ZnC4N4H2S6 (Pbcn): theory against experiment

### Volume
| source | value | notes |
|---|---|---|
| lab | 16.62 Å³/atom | 293 K, diffraction |
| r²SCAN+rVV10 | 16.19 Å³/atom | calculated |